{"formula": "SrFeNiO4", "sg": "Cm", "xc": "PBE+U", "volume per atom [Å3/atom]": 14.5}
{"formula": "Al5GaP3As3", "sg": "P3m1, trigonal", "case": "-2% (0001) biaxial strain", "xc": "DFT-PBEsol", "volume per atom [Å3/atom]": 20.9}
{"formula": "ordered K1.5Li0.5O", "sg": "Pn-3m, cubic", "case": "under 16 GPa pressure", "xc": "PET-OMat-S (machine-learned potential)", "volume per atom [Å3/atom]": 15.2}
{"formula": "Fe4GdBaO7", "sg": "P21, monoclinic", "xc": "PBE+U", "volume per atom [Å3/atom]": 14.9}
{"formula": "AgLiB2Si2", "sg": "P-3m1, trigonal", "case": "under 1.5 GPa pressure", "xc": "DFT-PBE", "volume per atom [Å3/atom]": 13.3}
{"formula": "ordered MoS1.5Se0.5", "sg": "P21/m, monoclinic", "case": "+2.4% (001) biaxial strain", "xc": "r²SCAN+D3(BJ)", "volume per atom [Å3/atom]": 19.3}
{"formula": "Sb2Se3", "sg": "C2/m", "xc": "PBE+D3(BJ)", "volume per atom [Å3/atom]": 26.1, "expt.": "Sb2Se3 (Pnma): volume 27.09 Å³/atom (diffraction)"}
{"formula": "BaSrTi2O6", "sg": "Imm2", "xc": "rigid-ion Morse (force field)", "remark": "doubtful", "volume per atom [Å3/atom]": 12.5}